Formula  Space group  System  Method  Atomic volume [Å³ per atom]  experiment
α-cobalt sulphate  -  (100) in-plane biaxial strain of +2.4%  DFT-PBE  12.0  unstrained CoSO4 (Pnma): volume 11.45 Å³/atom (diffraction)
NaCa2Co3O6  Fmmm  -  PBE+U  12.3  -